Benchmark for KLi3PbO4 (P-1)

### Volume
| source | value | notes |
|---|---|---|
| DFT (PBE) | 12.84 Å³/atom | calculated |
| MACE-MPA-0 (machine-learned potential) | 12.92 Å³/atom | calculated |
| DFT (PBEsol) | 12.29 Å³/atom | calculated |
| r2SCAN meta-GGA | 12.29 Å³/atom | calculated |
| r2SCAN+rVV10 | 12.11 Å³/atom | calculated |
| lab | 12.34 Å³/atom | diffraction |